Simulation summary

Crystal; Symmetry; System; Theory; Remark; Result; expt.
PbSi₅N₈; No. 166; -; PBEsol; doubtful; ΔHf -0.52 eV/atom; -
GeSn₂N₄; No. 11; under uniaxial strain of +3% in the [001] direction; r2SCAN; -; average electron effective mass 0.14 m_0; -
4H-Cu; P63/mmc; -; rev-vdW-DF2; -; "mean density of states in a window of roughly ±0.2 eV centred on EF 0.304 states/eV per atom; average Fermi velocity 9.989 10⁵ m/s; total energy with respect to the face-centered cubic phase 3.42 meV/atom"; -
Na₆CS; No. 47; under 4.5 GPa; LDA; -; theoretical band gap Eg 0.00 eV; -
ScNbGa₂; No. 25; -; PET-OMAD-S (machine-learned potential); -; volume 17.7 A^3/atom; -
MgZn₃O₄; No. 25; under uniaxial strain of +1.6% in the [100] direction; PBEsol; -; theoretical band gap Eg 1.33 eV; MgZn3O4 (alloy, P63mc): band gap = 3.83 eV (film, optical absorption)
Cd₃SiS; No. 156; keeping the Ca₃SiS lattice; r2SCAN; -; "average nearest-neighbor distance 2.645 Å; average distance from the Cd site to its 10 nearest neighbors 3.431 Å"; -
MgPbO₂; No. 99; -; MS2; doubtful: it includes the strain energy of another functional's geometry; ΔHf -1.80 eV/atom; -